How well do first-principles methods describe Np2N3 (Ia-3)?

Volume: calculated: r2SCAN 15.3 Å³/atom | expt.: 15.10 Å³/atom (298 K, diffraction)